First-principles data

Task: estimate the DFT-PBEsol result for YbMn2Ge2 (I4/mmm) (-1.6% biaxial strain in the (001) plane) (remark: not the ground state; doubtful: two programs disagree under PBEsol).
Answer: density of states within about 0.2 eV of the Fermi level 0.630 states/eV per atom

Q: What does DFT (r2SCAN) give for tetragonal O6 Sr2 Ti1 Zr1 (P4/mmm) (remark: doubtful)?
A: The hole mass (harmonic mean over directions) is 1.291 m_e.

In experiments on Li2HfF6 (P-31m), the volume is 11.06 Å³/atom (293 K, diffraction).
Task: estimate the r2SCAN+D3(BJ) result for trigonal lithium hexafluorohafnate (P-31m).
Answer: volume 10.7 Å³ per atom

When HgTe (F-43m) at ambient pressure is measured, the refractive index is 3.7.
Q: What does DFT (r2SCAN) give for hexagonal mercury telluride (P6_3/mmc) (external pressure of 4 GPa)?
A: The refractive index at 589 nm is 3.344, the refractive index at 193 nm is 1.167 and the extinction coefficient at 193 nm is 1.707.

Task: estimate the hybrid DFT (HSE06) result for tetragonal Co3 Fe3 Mn1 Pt1 (P4mm) (biaxial ε_∥ = -2%, (001) plane) (remark: not the ground state).
Answer: density of states within about 0.2 eV of the Fermi level 0.307 states/eV per atom, spin polarisation near the Fermi level -27.99 % and largest spin moment on one atom 4.087 μB

Q: What does PBEsol+DMFT give for tetragonal Pd6 Rh1 W1 (P4/mmm)?
A: The largest lasting moment of a d shell in the paramagnet is 0.413 μB, the largest instantaneous moment of a d shell is 1.233 μB and the mass enhancement of the quasiparticles is 1.275.

Task: estimate the rev-vdW-DF2 result for trigonal Cl6 Ni1 Ti1 (P-31m).
Answer: mean electron mass 2.94 electron masses

Task: estimate the PET-OMat-S (machine-learned potential) result for tetragonal Fe5 Pb1 (P4/mmm).
Answer: elastic constant C44 23.76 GPa, Poisson's ratio (Hill average) 0.377, longitudinal speed of sound in a polycrystal 3.816 km/s, transverse speed of sound in a polycrystal 1.693 km/s and elastic Debye temperature 235.1 K

Task: estimate the PET-MAD-S 1.6 (machine-learned potential) result for trigonal Ga2 Mg3 Pd4 (P-3m1).
Answer: elastic constant C44 34.22 GPa, Poisson's ratio (Hill average) 0.362, longitudinal speed of sound in a polycrystal 4.367 km/s, transverse speed of sound in a polycrystal 2.033 km/s and elastic Debye temperature 274.2 K

Q: What does DFT (r2SCAN) give for trigonal Ba1 Bi1 Mo1 O6 (P312) (cell parameters taken from BaMoSbO6)?
A: The density of states within about 0.2 eV of the Fermi level is 0.309 states/eV per atom.

Q: What does DFT (LDA) give for GaAlSe2 (P-6m2) (-3% biaxial strain in the (0001) plane)?
A: The mean electron mass is 0.61 electron masses.

Task: estimate the TASK result for monoclinic N1 O1 Ta1 (C2/m) (shear strain of +2.25% between the [100] and [010] directions) (remark: doubtful).
Answer: hole mass (harmonic mean over directions) 1.175 m_e

Q: What does SevenNet-0 (machine-learned potential) give for tetragonal Co5 P2 Y2 (P4/mmm)?
A: The volume is 14.1 Å³ per atom.

Q: What does DFT-PBEsol give for orthorhombic S1 Sb4 Sc5 (Immm) (-0.8% uniaxial strain parallel to [010])?
A: The density of states within about 0.2 eV of the Fermi level is 0.278 states/eV per atom, the energy relative to the unstrained cell is 0.870 meV/atom and the uniaxial stress, positive in tension is -1.443 GPa.

Task: estimate the DFT (r2SCAN) result for orthorhombic Al5 Co2 Ni2 Rh1 (Amm2) ((010) biaxial strain, ε_∥ = +1%, ε_⊥ = 0).
Answer: energy relative to the unstrained cell 3.311 meV/atom and mean in-plane stress, positive in tension 4.417 GPa

Q: What does DFT (r2SCAN) give for tetragonal cesium tetrafluoroargentate(III) (P4/mmm) (cell parameters taken from CsCuF4)?
A: The reflectance at 589 nm is 42.31 %, the refractive index at 589 nm is 0.565, the extinction coefficient at 589 nm is 1.212, the refractive index at 193 nm is 1.321 and the extinction coefficient at 193 nm is 0.049.

Task: estimate the r2SCAN+D3(BJ) result for tetragonal carbon dioxide (P4_2/mnm) (external pressure of 2 GPa).
Answer: lowest optical phonon at the zone centre (negative if imaginary) 129.2 cm⁻¹

Q: What does DFT (r2SCAN) give for rhombohedral Nb2 W3 (R-3m)?
A: The density of states within about 0.2 eV of the Fermi level is 0.490 states/eV per atom.

Q: What does DFT (r2SCAN) give for orthorhombic O6 Pb2 Sn1 Zr1 (Pmm2) ((001) biaxial strain, ε_∥ = +2%, ε_⊥ = 0)?
A: The energy relative to the unstrained cell is 12.12 meV/atom and the mean in-plane stress, positive in tension is 6.519 GPa.

Task: estimate the HSE06+D3 result for monoclinic C4H12Br4CuN2 (C2/c) (external pressure of 6 GPa) (remark: without LO-TO splitting).
Answer: top optical phonon 3294 cm⁻¹

Task: estimate the HISS result for monoclinic F6 Fe1 Ga1 In1 (C2).
Answer: net moment 0.44 μB per atom

Task: estimate the HSE06+D3 result for C6H4S4 (P-1) (at 3 GPa) (remark: doubtful).
Answer: mean electron mass 1.91 electron masses

Task: estimate the SCAN+rVV10 result for TaNbS4 (P-3m1) (+2% biaxial strain in the (0001) plane, other dimensions held).
Answer: density of states within about 0.4 eV of the Fermi level 0.680 states/eV per atom

Q: What does PET-OMat-S (machine-learned potential) give for cubic ordered Mg1.75Cd0.25Si (P-43m)?
A: The energy of formation is -0.11 eV per atom.

Task: estimate the DFT (r2SCAN) result for rhombohedral Ni1 O6 Y2 Zn1 (R-3) (remark: doubtful).
Answer: hole mass (harmonic mean over directions) 1.861 m_e

Task: estimate the SOGGA result for cubic Ni7 Si1 (Fm-3m) (ε = +2.4% along [111], all other strain components zero).
Answer: net moment 0.31 μB per atom

Q: What does rVV10 give for monoclinic S6 Sn1 Ta1 Zr1 (Cm)?
A: The energy of formation is -1.09 eV per atom.

Q: What does hybrid DFT (HSE06) give for tetragonal Co2 Ga3 Ni1 (P4/mmm) (biaxial ε_∥ = -1.5%, (001) plane)?
A: The calculated band gap is 0.00 eV.

Task: estimate the optB88-vdW result for trigonal As1 Au4 Bi2 P1 Sr4 (P3m1).
Answer: calculated band gap 0.00 eV

Task: estimate the CAM-B3LYP result for C4H9N (P21/c) (+4.5% shear strain between [100] and [010]) (remark: doubtful: the cell may not be fully relaxed).
Answer: calculated band gap 8.68 eV

Q: What does HSE12s give for monoclinic As1 B2 Sb1 (Cm) (remark: doubtful)?
A: The mean electron mass is 0.32 electron masses.

Q: What does hybrid DFT (HSE06) give for tetragonal Co2 Hf2 Pt1 (P4/mbm)?
A: The net moment is 0.35 μB per atom.